Sr2MnCrN4 (Pmmn) | r2SCAN shifted to the HSE06 gap | refractive index along the a axis at 589 nm: 3.58 | refractive index along the b axis at 589 nm: 4.02 | refractive index n in the crystallographic c direction at λ = 589 nm: 3.16
monoclinic F6 Nb1 Sn1 (C2/m) | r2SCAN shifted to the HSE06 gap | principal refractive index at 589 nm (16° from a): 1.64 | refractive index at 589 nm at 15° to the c axis: 1.67 | refractive index along the b axis at 589 nm: 1.71
monoclinic C10H15N3O4 (Pc) | r2SCAN+rVV10 shifted to the HSE06 gap | refractive index at 589 nm at 47° to the c axis: 1.57 | refractive index along the b axis at 589 nm: 1.94 | principal refractive index at 589 nm (34° from a): 2.49
Li5ScCl8 (Cmmm) | r2SCAN shifted to the HSE06 gap | refractive index along the a axis at 589 nm: 1.75 | refractive index along the b axis at 589 nm: 1.74 | refractive index n in the crystallographic c direction at λ = 589 nm: 1.76
trigonal Cl6 Ge1 K1 Sc1 (P-31c) | r2SCAN+rVV10 shifted to the HSE06 gap | RI at 589 nm (polarization ⊥ c): 1.94 | refractive index n in the crystallographic c direction at λ = 589 nm: 1.84
SrMnB2O5 (Pbca) | r2SCAN+U shifted to the HSE06 gap | refractive index along the a axis at 589 nm: 1.74 | refractive index along the b axis at 589 nm: 1.75 | refractive index n in the crystallographic c direction at λ = 589 nm: 1.71
monoclinic Br5 Ca1 Mn1 Na1 (C2/c) | r2SCAN+U+rVV10 shifted to the HSE06 gap | refractive index nearly perpendicular to (100) at a wavelength of 589 nm: 1.78 | refractive index at 589 nm at 8° to the c axis: 1.78 | refractive index along the b axis at 589 nm: 1.79
beta-Y2NCl3 | r2SCAN shifted to the HSE06 gap | principal refractive index at 589 nm (22° from a): 1.97 | refractive index along the b axis at 589 nm: 2.02 | refractive index at 589 nm at 53° to the c axis: 2.03
rhombohedral Bi1 Cl6 In1 Tl2 (R3) | r2SCAN+rVV10 shifted to the HSE06 gap | RI at 589 nm (polarization ⊥ c): 2.28 | refractive index n in the crystallographic c direction at λ = 589 nm: 2.30
SrGeV2O8 (C2/c) | r2SCAN shifted to the HSE06 gap | refractive index at 589 nm at 8° to the c axis: 1.97 | refractive index along the b axis at 589 nm: 1.98 | refractive index nearly perpendicular to (100) at a wavelength of 589 nm: 2.04
rhombohedral Ho3 Li4 Pm1 Te8 (R-3m) | r2SCAN+rVV10 shifted to the HSE06 gap | RI at 589 nm (polarization ⊥ c): 3.28 | refractive index n in the crystallographic c direction at λ = 589 nm: 3.00
rhombohedral Cu3 Na1 Te2 (R-3m) | r2SCAN shifted to the HSE06 gap | RI at 589 nm (polarization ⊥ c): 3.62 | refractive index n in the crystallographic c direction at λ = 589 nm: 3.61
orthorhombic Fr2 Li1 Mn1 O4 (Cmc21) | r2SCAN+U shifted to the HSE06 gap | refractive index along the a axis at 589 nm: 1.91 | refractive index along the b axis at 589 nm: 1.86 | refractive index n in the crystallographic c direction at λ = 589 nm: 1.90
orthorhombic Cs1 Mg1 Pb1 Rb1 (Ama2) | r2SCAN shifted to the HSE06 gap | refractive index along the a axis at 589 nm: 2.91 | refractive index along the b axis at 589 nm: 2.45 | refractive index n in the crystallographic c direction at λ = 589 nm: 2.00
orthorhombic Se3 Sr1 Te1 (Pnma) | r2SCAN+rVV10 shifted to the HSE06 gap | refractive index along the a axis at 589 nm: 4.71 | refractive index along the b axis at 589 nm: 3.99 | refractive index n in the crystallographic c direction at λ = 589 nm: 4.61
rhombohedral Ca1 Ir2 O12 Sr7 (R32) | r2SCAN shifted to the HSE06 gap | RI at 589 nm (polarization ⊥ c): 1.25 | refractive index n in the crystallographic c direction at λ = 589 nm: 1.69
C20H20AgF6N4Sb (I-4) | r2SCAN+rVV10 shifted to the HSE06 gap | RI at 589 nm (polarization ⊥ c): 1.69 | refractive index n in the crystallographic c direction at λ = 589 nm: 1.67
orthorhombic In2 O9 Te3 (Pnma) | r2SCAN shifted to the HSE06 gap | refractive index along the a axis at 589 nm: 2.09 | refractive index along the b axis at 589 nm: 2.17 | refractive index n in the crystallographic c direction at λ = 589 nm: 2.20
trigonal Bi1 O8 P2 Sc1 (P-3m1) | r2SCAN shifted to the HSE06 gap | RI at 589 nm (polarization ⊥ c): 1.89 | refractive index n in the crystallographic c direction at λ = 589 nm: 1.93
monoclinic Br2 F6 K3 Os1 (C2/m) | r2SCAN shifted to the HSE06 gap | refractive index at 589 nm at 38° to the c axis: 1.58 | principal refractive index at 589 nm (42° from a): 1.62 | refractive index along the b axis at 589 nm: 1.64
monoclinic F1 Rb1 S1 Tl2 (P21/m) | r2SCAN+rVV10 shifted to the HSE06 gap | refractive index n in the crystallographic c direction at λ = 589 nm: 2.49 | refractive index along the a axis at 589 nm: 2.95 | refractive index along the b axis at 589 nm: 2.99
KSb(SO4)2 (P21/c) | r2SCAN shifted to the HSE06 gap | refractive index along the b axis at 589 nm: 1.68 | refractive index at 589 nm at 23° to the c axis: 1.71 | principal refractive index at 589 nm (24° from a): 1.75
orthorhombic As2 Ni1 Rb2 (Cmcm) | r2SCAN+rVV10 shifted to the HSE06 gap | refractive index along the a axis at 589 nm: 3.60 | refractive index along the b axis at 589 nm: 3.02 | refractive index n in the crystallographic c direction at λ = 589 nm: 3.59
monoclinic CaTiSiO5 (calcium titanium silicate) (C2/c) | r2SCAN shifted to the HSE06 gap | index of refraction for 589 nm light polarized perpendicular to the bc-plane: 1.93 | refractive index along the b axis at 589 nm: 1.94 | refractive index n in the crystallographic c direction at λ = 589 nm: 2.11; vs experiment: refractive index 1.9 (sphene (titanite), at 589 nm, least principal value)
C5H8N4O6 (P-1) | r2SCAN+rVV10 shifted to the HSE06 gap | refractive index at 589 nm at 43° to the c axis: 1.45 | RI at 589 nm (vibration direction 21° from b): 1.90 | refractive index at 589 nm at 49° to the c axis: 2.09
orthorhombic Ga1 In2 Se4 Tl1 (I222) | r2SCAN shifted to the HSE06 gap+SOC | refractive index along the a axis at 589 nm: 3.72 | refractive index along the b axis at 589 nm: 3.75 | refractive index n in the crystallographic c direction at λ = 589 nm: 3.70
monoclinic Na2 O3 Zn2 (P21/c) | r2SCAN shifted to the HSE06 gap | refractive index at 589 nm nearly normal to the ab plane: 1.85 | refractive index along the b axis at 589 nm: 1.89 | principal refractive index at 589 nm (6° from a): 1.89
tetragonal Ba4 Fe3 Mo1 O12 (P4/mmm) | r2SCAN+U shifted to the HSE06 gap | RI at 589 nm (polarization ⊥ c): 2.28 | refractive index n in the crystallographic c direction at λ = 589 nm: 2.60
monoclinic Na2 Pb3 S6 Zr1 (C2/m) | r2SCAN shifted to the HSE06 gap | refractive index along the b axis at 589 nm: 3.05 | principal refractive index at 589 nm (9° from a): 3.10 | refractive index at 589 nm nearly normal to the ab plane: 3.47
C16H20O (P21) | r2SCAN+rVV10 shifted to the HSE06 gap | refractive index along the b axis at 589 nm: 1.71 | refractive index at 589 nm at 30° to the c axis: 1.73 | principal refractive index at 589 nm (33° from a): 1.78
tetragonal TlInSe2 (I4/mcm) | r2SCAN+rVV10 shifted to the HSE06 gap | RI at 589 nm (polarization ⊥ c): 3.39 | refractive index n in the crystallographic c direction at λ = 589 nm: 3.38; vs experiment: refractive index 2.99 (at 1150 nm, in the basal plane, Sellmeier fit to earlier ellipsometry data), refractive index 3.26 (at 1150 nm, along c, Sellmeier fit to earlier ellipsometry data)
Cs2AtBr7 (I4/mmm) | r2SCAN shifted to the HSE06 gap+SOC | RI at 589 nm (polarization ⊥ c): 3.37 | refractive index n in the crystallographic c direction at λ = 589 nm: 3.96